Calculated properties

Compound  Space group  System  Method  Remark  Volume [Å³ per atom]  experimental value
SrMoF<sub>6</sub>  #148  -  r2SCAN meta-GGA  -  20.8  -
CaMg2S3  P-3m1  -  DFT (PBEsol)  -  19.0  -
Sc<sub>3</sub>RuAl<sub>2</sub>  #123  -  SevenNet-0 (machine-learned potential)  -  18.6  -
ScV2Al4  I4/mmm  -  HSE06 hybrid DFT  -  15.8  -
Li<sub>2</sub>HF  #12  -  DFT-LDA  -  7.8  -
SrCaCu2As2  P-3m1  -  WC  -  20.8  -
PdSiSO<sub>2</sub>  #51  external pressure of 4 GPa  rVV10  -  11.9  -
cubic perovskite SrSiO<sub>3</sub>  -  -  r2SCAN+rVV10  -  9.8  SrSiO3 (C2/c): volume = 14.87 Å³/atom (293 K, diffraction)
Li2ThGeSe4  P2/m  -  optB88-vdW  -  23.7  -
SrInAlTe<sub>4</sub>  #125  -  r2SCAN+D3(BJ)-ATM  -  35.0  -
LaNi2P2  I4/mmm  at 5 GPa  r2SCAN meta-GGA  -  14.8  LaNi2P2 (I4/mmm) at ambient pressure: volume = 15.47 Å³/atom (diffraction)
MgCdZn<sub>5</sub>Se<sub>7</sub>  #160  -  DFT-LDA  -  22.9  -
Mg3HgS2Se2  Pmm2  -  BLYP  -  26.9  -
ordered Ba<sub>2</sub>Sb<sub>0.75</sub>As<sub>0.25</sub>  #38  -  r2SCAN meta-GGA  -  42.4  -
LuHf<sub>2</sub>NbO<sub>8</sub>  #82  -  HSE06 hybrid DFT  -  11.4  -
Sn<sub>2</sub>Ge<sub>3</sub>SiN<sub>8</sub>  #160  under uniaxial strain of +1.5% in the [0001] direction  DFT (PBEsol)  -  10.9  -
InGaO<sub>3</sub>  #36  -  SevenNet-0+D3(BJ) (machine-learned potential)  -  12.7  InGaO3 (P63/mmc): volume = 11.42 Å³/atom (diffraction)
Mg<sub>2</sub>Sn<sub>2</sub>GeO<sub>8</sub>  #5  -  rigid-ion Morse (force field)  -  11.8  -
chalcopyrite CuGaTe<sub>2</sub>  #122  under uniaxial strain of -3% in the [110] direction  r2SCAN+SOC  -  27.0  -
TiMoRuPt  #40  -  SG4  -  14.8  -
Mo4S7Se  Cm  -  HSE06+D3(BJ)  -  16.9  -
fcc Pd  -  under uniaxial strain of -0.8% in the [111] direction  EAM (force field)  -  14.7  unstrained Pd (Fm-3m): volume = 14.71 Å³/atom (diffraction)
B<sub>5</sub>N<sub>2</sub>P<sub>2</sub>As  #44  -  MACE-MPA-0 (machine-learned potential)  doubtful: it relaxed to a cell whose proportions differ from the given one's by over 8%  9.5  -
half-Heusler HfPtGe  #216  +2.4% (111) biaxial strain  r2SCAN meta-GGA  -  19.8  -